With DFT-r2SCAN, we obtain for Ag₂EuSi₂ [#139] (+1.6% biaxial strain in (110), no Poisson relaxation) a net magnetization of 1.36 Bohr magnetons per atom. In experiments on unstrained NbN0.75 (alloy), the band gap is 0 eV (metallic, no gap). Calculations on tetragonal N₃Nb₄ (+0.75% [110] uniaxial strain) with DFT-r2SCAN yield a calculated band gap Eg of 0.00 eV. With DFT-r2SCAN, we obtain for LiBi [P63/mmc] a volume of 23.2 Å3/atom. In experiments on InSe (P63/mmc), the band gap is 1.34 eV (as the energy of the lowest free exciton, at 17 K, by optical absorption, on a single crystal). Calculations on β-InSe [#194] (+2% [0001] uniaxial strain) with evGW@r2SCAN yield a calculated direct gap Eg,dir of 1.721 eV.